sodium vanadium nitride (Na3V6N11) in P4bm, #100 was studied in PBEsol, where its mean atomic volume equals 13.8 Å3/atom. Within PET-OMat-S (machine-learned potential), hafnium niobium silicide (HfNb3Si4) in Pm, #6 is found to have a mean atomic volume of 15.9 Å3/atom. O8PbSi2W in Pm, #6 was studied in PBE, where its hole effective mass (harmonic mean over directions) equals 0.819 mₑ. Mg2HfZrO6 in I4/m was studied in SevenNet-0 (machine-learned potential) (remark: without LO-TO splitting), where its highest-frequency Γ mode without LO–TO splitting equals 895 1/cm. Within HSE06, a two-dimensional (2D) nanosheet of AsClFe2 is found to have a calculated band-gap energy of 0.00 eV. Experiment gives TiO2 (Pbcn) a = 4.531, b = 5.501, c = 4.906 Å (powder, on the paper's own axes). Experiment gives unstrained TiO2 (α-PbO2 type, orthorhombic, Pbcn) a density of 4350 kg/m³, or 4.35 g/cm³ (theoretical (X-ray) density). TiO2-II in Pbcn (+1.6% uniaxial strain along [001]) was studied in PBEsol, where its unit cell dimension a equals 4.511 Å, its unit cell dimension b equals 5.478 Å, its c-axis length equals 4.964 Å, its ρ_calc equals 4.325 g/cc, its mean nearest-neighbor separation equals 1.876 Å and its shortest O–neighbor distance in the first coordination shell equals 1.876 Å. Within PBE, titanium aluminum nitride (TiAlN) in I-4m2, #119 is found to have a ρλ along the c-axis of 27.17 10⁻¹⁶ Ω m². Within PBEsol+D3(BJ), magnesium beryllium selenide (MgBeSe2) in P63mc, #186 is found to have a formation energy per atom of -0.83 eV atom⁻¹. Within PBE+D3(BJ), Bi2I3P3Sb2 in Cm, #8 (+1% biaxial strain in (001), no Poisson relaxation) is found to have a mean density of states in a window of roughly ±0.2 eV centred on EF of 0.339 states/eV per atom, a strain energy per atom of 1.281 meV/atom and a mean biaxial stress (tension positive) of 0.680 GPa. Experiment gives unstrained SiC (R3m) a volume of 10.33 Å³/atom (diffraction). Within PET-OMat-S (machine-learned potential), SiC in P3m1 (+0.75% biaxial strain in the (0001) plane) is found to have a mean atomic volume of 10.6 Å3/atom. molybdenum tin telluride (MoSnTe4) in P2/m, #10 was studied in rSCAN, where its calculated band-gap energy equals 0.00 eV. In the lab, unstrained GeO8Zr3 (I-42m) shows a volume of 10.91 Å³/atom (diffraction). GeO8Zr3 in Pmmm, #47 (under uniaxial strain of +1% in the [010] direction) was studied in PET-MAD-S 1.6+D3(BJ) (machine-learned potential), where its mean atomic volume equals 12.0 Å3/atom.